[CHGNet 0.3.0 (machine-learned potential)] Te2MoO9 (Cmmm) (remark: without LO-TO splitting): top zone-centre optical mode = 892 1/cm
[PET-OMat-S (machine-learned potential)] AlCl3, nanosheet (remark: without LO-TO splitting): top zone-centre optical mode = 469 1/cm
[PET-MAD-S 1.6+D3(BJ) (machine-learned potential)] AlBN2 (P-6m2), at 3 GPa (remark: without LO-TO splitting): top zone-centre optical mode = 1270 1/cm
[PET-OMat-S (machine-learned potential)] HfW4C5 (R-3m) (remark: without LO-TO splitting): top zone-centre optical mode = 678 1/cm
[PBE] ordered TiSi0.5Ge0.5 (C2/m), +2.4% isotropic strain within the (001) plane (remark: without LO-TO splitting): top zone-centre optical mode = 363 1/cm
[PBEsol] CaTaO3 (Pm-3m) (remark: without LO-TO splitting): top zone-centre optical mode = 683 1/cm
[SevenNet-l3i5 (machine-learned potential)] OsRu3B8 (Amm2) (remark: without LO-TO splitting): top zone-centre optical mode = 781 1/cm
[PBEsol] PtTe2 (P-3m1), -1% isotropic strain within the (10-10) plane (remark: without LO-TO splitting): top zone-centre optical mode = 178 1/cm
[MACE-MPA-0 (machine-learned potential)] TlTaO4 (Cmc21) (remark: without LO-TO splitting): top zone-centre optical mode = 865 1/cm
[MACE-MPA-0 (machine-learned potential)] MnFePdNi5 (P4/mmm) (remark: without LO-TO splitting): top zone-centre optical mode = 258 1/cm
[PET-MAD-S 1.6 (machine-learned potential)] Li6Mg5Al (P3m1) (remark: without LO-TO splitting): top zone-centre optical mode = 331 1/cm
[EAM (force field)] Ni2Cu3Al3 (P-6m2) (remark: without LO-TO splitting): top zone-centre optical mode = 320 1/cm
[PET-OMAD-S (machine-learned potential)] zinc-blende GaSb (F-43m), -1.5% uniaxial strain along [111] (remark: without LO-TO splitting): top zone-centre optical mode = 219 1/cm [measured: unstrained GaSb (zinc blende, F-43m): highest zone-centre phonon = 225.6 cm⁻¹ (Raman scattering)]
[Stillinger-Weber (force field)] GaN, +2% strain along [1-100], no Poisson relaxation (remark: without LO-TO splitting): top zone-centre optical mode = 853 1/cm [measured: unstrained GaN (P63mc): highest zone-centre phonon = 692 cm⁻¹ (300 K, inelastic x-ray scattering)]
[PBE] CsAgO (I4/mmm) (remark: without LO-TO splitting): top zone-centre optical mode = 464 1/cm
[SevenNet-l3i5 (machine-learned potential)] ZnO (P42/mnm), at a pressure of 3 GPa (remark: without LO-TO splitting): top zone-centre optical mode = 557 1/cm [measured: ZnO (P63mc) at ambient pressure: highest zone-centre phonon = 551.7 cm⁻¹ (single crystal, 10 K, inelastic neutron scattering)]
[PBE] 1T-RhTe2 (P-3m1), -2.4% isotropic strain within the (0001) plane (remark: without LO-TO splitting): top zone-centre optical mode = 185 1/cm
[LDA] sinoite (Si2N2O), at a pressure of 4 GPa (remark: without LO-TO splitting): top zone-centre optical mode = 1055 1/cm
[PBEsol] orthorhombic NaBF4 (remark: without LO-TO splitting): top zone-centre optical mode = 1085 1/cm
[PET-OMat-S (machine-learned potential)] ordered Sn0.5Ge0.5C6 (R3m) (remark: without LO-TO splitting): top zone-centre optical mode = 1218 1/cm
[PBEsol] PbTiO3 (Amm2) (remark: without LO-TO splitting): top zone-centre optical mode = 577 1/cm [measured: PbTiO3 (tetragonal perovskite, P4mm): highest zone-centre phonon = 626.8 cm⁻¹ (ceramic, 300 K, unpolarised Raman)]
[SevenNet-l3i5 (machine-learned potential)] ordered Cd2Ge0.5Si0.5O4 (P3m1) (remark: without LO-TO splitting): top zone-centre optical mode = 864 1/cm
[EAM (force field)] AuCu2Pt (F-43m) (remark: without LO-TO splitting): top zone-centre optical mode = 195 1/cm
[LDA] PbCaZr2O6 (P4/mmm) (remark: without LO-TO splitting): top zone-centre optical mode = 812 1/cm